{"compound": "LaAlO3", "space_group": "I4/mcm, no. 140", "method": "PBE", "density [g/cm³]": 6.402, "mean distance to the nearest neighbour [Å]": 2.040, "lattice constant a [Å]": 5.382, "lattice constant c [Å]": 7.661, "mean distance from the La site to its 8 nearest neighbours [Å]": 2.612, "measured": "LaAlO3 (perovskite, R-3c): density 6.532 g/cm³ (from unit-cell volume)"}
{"compound": "InVTe3", "space_group": "P3m1, no. 156", "system": "-1% biaxial strain in the (0001) plane", "method": "PBE+D3(BJ)", "volume [Å³/atom]": 29.0}
{"compound": "SbTaCl8", "space_group": "Cmmm, no. 65", "system": "at 1.5 GPa", "method": "PBE+D3(BJ)", "mean electron mass [m_e]": 0.55}
{"compound": "HfTi3Se8", "space_group": "P-43m", "method": "r2SCAN", "density [g/cm³]": 6.058, "mean distance to the nearest neighbour [Å]": 2.625, "lattice constant a [Å]": 6.394, "mean distance from the Ti site to its 8 nearest neighbours [Å]": 2.752}
{"compound": "CuCoAl", "space_group": "Pmmm, no. 47", "method": "PET-OMat-S (machine-learned potential)", "lowest optical phonon at the zone centre (negative if imaginary) [cm⁻¹]": 100.7}
{"compound": "fcc Er", "system": "+1.6% uniaxial strain along [001]", "method": "PBEsol", "volume [Å³/atom]": 30.4, "measured": "unstrained Er (P63/mmc): volume 30.50 Å³/atom (43 K, diffraction)"}
{"compound": "ScTaO4", "space_group": "P-1, no. 2", "method": "PBEsol", "lowest optical phonon at the zone centre (negative if imaginary) [cm⁻¹]": 126.7, "mean electronic relative permittivity": 5.473, "long-wavelength refractive index (mean over directions)": 2.339}
{"compound": "B2 ScAg", "method": "SCAN", "density of states within about 0.2 eV of the Fermi level [states/eV per atom]": 0.653, "mean Fermi velocity [10⁵ m/s]": 5.785, "shear modulus (Hill average) [GPa]": 37.67, "Young's modulus (Hill average) [GPa]": 99.29, "elastic constant C11 [GPa]": 121.5, "elastic constant C12 [GPa]": 75.64}
{"compound": "GaAl2BSb4", "space_group": "Pm, no. 6", "method": "MACE-MPA-0+D3(BJ) (machine-learned potential)", "lowest optical phonon at the zone centre (negative if imaginary) [cm⁻¹]": 49.61}
{"compound": "hexagonal GeSb4Te7", "space_group": "P-3m1, no. 164", "system": "+1.2% biaxial strain in the (0001) plane", "method": "rVV10", "volume [Å³/atom]": 33.5}
{"compound": "AlBNAs", "space_group": "P-6m2", "system": "+2% uniaxial strain along [11-20]", "method": "PBE+D3(BJ)", "lattice constant c [Å]": 6.471, "density [g/cm³]": 3.494, "mean distance to the nearest neighbour [Å]": 1.884, "shortest distance from B to its first shell of neighbours [Å]": 1.884, "longest distance from B to its first shell of neighbours [Å]": 1.897, "mean transverse strain [%]": -0.448}
{"compound": "CdSiCS", "space_group": "P3m1, no. 156", "system": "-0.5% uniaxial strain along [0001]", "method": "PBE", "remark": "without LO-TO splitting", "top optical phonon [cm-1]": 615}
{"compound": "ordered NiSi0.25Ge0.75", "space_group": "Pm, no. 6", "system": "-2.4% biaxial strain in the (100) plane", "method": "MACE-MPA-0 (machine-learned potential)", "energy relative to the unstrained cell [meV/atom]": 7.551, "mean in-plane stress, positive in tension [GPa]": -3.845}
{"compound": "PbTiO3", "space_group": "I4/mcm", "system": "at 12 GPa", "method": "PBE", "lattice constant a [Å]": 5.489, "lattice constant c [Å]": 7.804, "density [g/cm³]": 8.562, "mean distance to the nearest neighbour [Å]": 2.087, "shortest distance from O to its first shell of neighbours [Å]": 1.947, "longest distance from O to its first shell of neighbours [Å]": 1.951, "measured": "PbTiO3 (macedonite, tetragonal perovskite, P4mm) at ambient pressure: density 7.82 g/cm³"}
{"compound": "hcp Mg", "space_group": "P63/mmc", "method": "BLYP", "mean Fermi velocity [10⁵ m/s]": 10.24, "shear modulus (Hill average) [GPa]": 17.52, "Young's modulus (Hill average) [GPa]": 44.47, "elastic constant C11 [GPa]": 53.57, "elastic constant C12 [GPa]": 19.34, "elastic constant C13 [GPa]": 21.21, "measured": "shear modulus 17.3 GPa (single crystal, Hill average of measured single-crystal constants), Young's modulus 45 GPa (hexagonal), C11 59.5 GPa (hexagonal, single crystal, 298 K), C12 25.7 GPa (single crystal), C13 21.7 GPa (single crystal, 298 K, adiabatic, ultrasonic pulse)"}
{"compound": "TaSi3C2Ge2", "space_group": "Cmm2, no. 35", "system": "at 5 GPa", "method": "r2SCAN", "density of states within about 0.2 eV of the Fermi level [states/eV per atom]": 0.293}
{"compound": "hcp Au", "space_group": "P6_3/mmc, no. 194", "system": "-1.6% biaxial strain in the (11-20) plane", "method": "PBE", "volume [Å³/atom]": 17.9, "measured": "unstrained Au (P63/mmc): volume 17.77 Å³/atom (diffraction)"}
{"compound": "GePbO2", "space_group": "P4mm, no. 99", "method": "vdW-DF-cx", "volume [Å³/atom]": 16.3}
{"compound": "Ge2Si3", "space_group": "Imm2", "system": "+0.5% uniaxial strain along [001]", "method": "r2SCAN", "lattice constant a [Å]": 3.901, "lattice constant b [Å]": 3.903, "lattice constant c [Å]": 27.74, "density [g/cm³]": 3.609, "mean distance to the nearest neighbour [Å]": 2.386, "shortest distance from Si to its first shell of neighbours [Å]": 2.369}
{"compound": "TaSn4S10", "space_group": "P-3m1, no. 164", "system": "+1.6% uniaxial strain along [1-100], other dimensions held", "method": "rVV10", "mean distance to the nearest neighbour [Å]": 2.597, "shortest distance from S to its first shell of neighbours [Å]": 2.555, "longest distance from S to its first shell of neighbours [Å]": 2.629}
{"compound": "413 MAX phase Ti4AlN3", "method": "MACE-MPA-0 (machine-learned potential)", "energy of formation [eV/atom]": -1.50}
{"compound": "Nb2O5", "space_group": "Cmmm", "method": "PBE", "remark": "doubtful: it includes the strain energy of another functional's geometry", "energy of formation [eV/atom]": -2.67, "measured": "Nb2O5 (high-temperature form, P2/m): formation enthalpy -454 kcal/mol (298 K)"}
{"compound": "Ga4TeSe2S", "space_group": "P3m1, no. 156", "method": "PBE0@PBE", "calculated smallest direct gap [eV]": 1.641}
{"compound": "Ga2AlAs3", "space_group": "R3, no. 146", "method": "PET-OMat-S (machine-learned potential)", "remark": "without LO-TO splitting", "top optical phonon [cm-1]": 342}
{"compound": "calcite-type VBO3", "system": "-1% biaxial strain in the (0001) plane", "method": "PBEsol", "volume [Å³/atom]": 8.7, "measured": "unstrained VBO3 (R-3c): volume 8.64 Å³/atom (diffraction)"}
{"compound": "Cs2MnS2", "space_group": "Ibam, no. 72", "system": "-0.75% uniaxial strain along [001]", "method": "PET-OMat-S+D3(BJ) (machine-learned potential)", "energy relative to the unstrained cell [meV/atom]": 0.247, "uniaxial stress, positive in tension [GPa]": -0.327}
{"compound": "SrSc2ZrO6", "space_group": "P21/c", "method": "PBE", "mean electron mass [m_e]": 1.27}
{"compound": "Zr2CTe", "space_group": "P6_3/mmc, no. 194", "method": "AM05", "density of states within about 0.2 eV of the Fermi level [states/eV per atom]": 0.246}
{"compound": "ordered GeS0.5Te0.5", "space_group": "Cm, no. 8", "system": "-3% biaxial strain in the (100) plane", "method": "PBEsol", "volume [Å³/atom]": 22.2}
{"compound": "Fe9PtNi2", "space_group": "P4/mmm, no. 123", "method": "EAM (force field)", "remark": "doubtful: it relaxed to a cell whose proportions differ from the given one's by over 8%", "elastic constant C44 [GPa]": 118.8}
{"compound": "Ba3P4", "space_group": "Fdd2", "method": "PBEsol", "hole mass (harmonic mean over directions) [m_e]": 0.974}
{"compound": "Ag4FCl3", "space_group": "P4/mmm, no. 123", "system": "+0.5% biaxial strain in the (110) plane", "method": "GFN1-xTB (tight binding)", "mean electron mass [m_e]": 0.92}